According to rVV10, PSe2 (C2) has a volume of 26.6 Å³/atom.

According to HSE06, SnCa₂SrO (P4/mmm) has an elastic constant C44 of 45.38 GPa, a Poisson's ratio (Hill average) of 0.174, a longitudinal speed of sound in a polycrystal of 5.253 km/s, a transverse speed of sound in a polycrystal of 3.301 km/s and an elastic Debye temperature of 374.3 K.

At the LDA level, TiSiO₄ (Cmmm) shows a volume of 8.9 Å³/atom.

At the PBEsol level, RbIBr₂ (R3̄m) shows a static permittivity of 5.6.

At the r2SCAN level, Ba₂SiS₄ (P2₁/m) shows a static permittivity of 12.1.

According to SevenNet-0+D3(BJ) (machine-learned potential), SnBr₂I₂ (C2/c) (at 1.5 GPa) has a lowest optical phonon at the zone centre (negative if imaginary) of 20.91 cm⁻¹.

At the PBEsol level, ordered Ba₁.₅Sr₀.₅Ag₂S₃ (Cm) (constrained to the Ba₃SrAg₄Se₆ lattice) shows a lowest optical phonon at the zone centre (negative if imaginary) of 25.80 cm⁻¹.

At the HSE06 level, SnPb₃SeS₃ (Cm) (remark: doubtful: it includes the strain energy of another functional's geometry) shows an energy of mixing from Pb3SnS4 and Pb3SnSe4 in the C2/m structure of 3.368 meV/atom.

According to HSE06, SnCdAg₂S₄ (I4̄2m) has a computed band gap of 1.34 eV.

According to r2SCAN, GaAsS₄ (I4̄) (at 4.5 GPa) has a lattice constant a of 5.177 Å, a lattice constant c of 9.350 Å, a density of 3.617 g/cm³, a mean distance to the nearest neighbour of 2.183 Å, a shortest distance from As to its first shell of neighbours of 2.168 Å and a longest distance from As to its first shell of neighbours of 2.168 Å.

According to PBEsol, Al2Ni3As (R-3m) has a lowest optical phonon at the zone centre (negative if imaginary) of -110.7 cm⁻¹.

At the HSE06 level, ordered Cs₀.₅Rb₀.₅GaS₂ (C2) shows a computed band gap of 4.21 eV.

According to PBEsol, Ba₃Sb₂O₈ (R3̄m) (+2.4% equibiaxial strain in (0001), other strain components zero) has a lowest optical phonon at the zone centre (negative if imaginary) of -63.59 cm⁻¹.

At the PBEsol level, PbCdSTe (Cm) (on the lattice of PbGeSTe) (remark: without LO-TO splitting) shows a top optical phonon of 220 cm-1.

According to PBEsol, AuAgCu₂ (P2/m) has a bulk modulus of 153 GPa.

At the PBEsol level, SrPb5Te6 (C2/m) shows a hole mass (harmonic mean over directions) of 0.193 m_e, a shear modulus (Hill average) of 24.00 GPa, a Young's modulus (Hill average) of 60.71 GPa, a Poisson's ratio (Hill average) of 0.265 and a longitudinal speed of sound in a polycrystal of 3.123 km/s.

At the HSE12 level, Ga₃In₃Sb₂As₄ (Cm) shows a mean electron mass of 0.04 m_e.

At the r2SCAN level, GaAuZr (F4̄3m) (uniaxially strained by -0.75% along [001]) shows a volume of 20.4 Å³/atom.

According to PBEsol, LiNi2P2 (I4/mmm) (+4.5% biaxial strain in the (001) plane) has a volume of 13.3 Å³/atom. Measurements on unstrained LiNi2P2 (I4/mmm) find a volume of 13.04 Å³/atom (diffraction).

At the rVV10 level, H (I4/mmm) (at 2 GPa) shows a lowest optical phonon at the zone centre (negative if imaginary) of 238.0 cm⁻¹.

According to PBEsol, Sr2Sn2AsP (Pm) has a volume of 27.4 Å³/atom.

According to HSE06, GaZnCoAg (F4̄3m) has an energy of formation of -0.09 eV/atom.

According to PBEsol, Pt₄P₃N₅ (R3) has a bulk modulus of 228 GPa.

According to vdW-DF2, Ni₂GeO₄ (Fd3̄m) (at 16 GPa) has a largest spin moment on one atom of 1.569 μB. Experiment gives Ni2GeO4 (spinel, Fd-3m) at ambient pressure an ordered moment of 2.2 μB (for Ni, neutron diffraction).

At the HSE06 level, D022 Pd₃Nb (ε_biax = -0.5% in the (110) plane) shows a volume of 15.0 Å³/atom. Measurements on unstrained Pd3Nb (I4/mmm) find a volume of 14.90 Å³/atom (diffraction).

According to LC-ωPBE, Ba2CaSe3 (P-3m1) has a computed smallest direct gap of 8.219 eV.

According to SevenNet-l3i5 (machine-learned potential), Sc₂MgGeO₆ (P3̄m1) (ε_biax = +0.8% in the (0001) plane) has a lowest optical phonon at the zone centre (negative if imaginary) of 55.69 cm⁻¹.

At the r2SCAN level, ordered Ge₁.₅Sn₁.₅C (Cm) shows a density of 6.095 g/cm³, a mean distance to the nearest neighbour of 2.245 Å, a lattice constant a of 12.65 Å, a lattice constant b of 3.830 Å, a lattice constant c of 6.839 Å and a β of the conventional cell of 100.3 °.

According to HSE06, Mg2ZrZn6 (P6/mmm) has a volume of 17.2 Å³/atom.

At the rMS-RPBEl level, Mn₂C (Pnnm) shows a net moment of 1.67 μB/atom.

At the PBE0-1/3 level, LiThNSe (R-3m) (+6.75% shear strain between [11-20] and [1-100]) shows a computed smallest direct gap of 4.129 eV, an energy relative to the unstrained cell of 12.51 meV/atom and a shear stress of 3.134 GPa.

At the PBEsol level, Ni3Ga2Al (P-3m1) shows a resistivity times mean free path, ρλ (along c) of 7.471 10⁻¹⁶ Ω m².